Computed values

Measurements on CsAlH4 (phase not stated) find a formation enthalpy of -165 kJ/mol (298 K). When CsAlH₄ [I4̄m2, no. 119] is calculated with MACE-MPA-0 (machine-learned potential), the ΔE_f is -0.25 eV per atom.
As measured, La2O3 (P-3m1) has a formation enthalpy of -1794.1 kJ/mol (298 K). When La₂O₃ [P6/mmm, no. 191] (P6̄2m symmetry prior to optimization) is calculated with GGA-PBEsol, the ΔE_f is -3.27 eV per atom.
When BaAl2ZrO6 [P21/m] is calculated with GGA-PBEsol, the ΔE_f is -2.94 eV per atom.
We ran PBE+U on Tl₂FeF₅ [C2/c, no. 15] and found that its ΔE_f is -2.40 eV per atom.
In the lab, InS (Pnnm) shows a formation enthalpy of -138.1 kJ/mol, or -0.7157 eV/atom (298.15 K). We ran GGA-PBEsol on InS [I4/mcm, no. 140] and found that its ΔE_f is -0.50 eV per atom.
When Ca₃MgF₈ [Cmmm, no. 65] is calculated with revPBE+D3(BJ) (remark: doubtful: it includes the strain energy of another functional's geometry), the ΔE_f is -3.78 eV per atom.
When MoAs [P63/mmc] is calculated with rev-vdW-DF2 (remark: doubtful: it includes the strain energy of another functional's geometry), the ΔE_f is -0.18 eV per atom.
When Fe3Al (Fm-3m) is measured, the formation enthalpy is -78 kJ/mol (assessed experimental data). When Fe3Al [Fm-3m] is calculated with LDA (remark: doubtful: it includes the strain energy of another functional's geometry), the ΔE_f is -0.17 eV per atom.